compound  space group  case  lab value  theory  net moment [μB/atom]
Fe2P  P-62m  -  saturation moment per atom = 0.9567 μB (hexagonal Fe2P type, magnetisation)  revPBE  0.99
TiVO4  P-421m  (100) surface, 6.8 Å film  -  PBEsol  0.16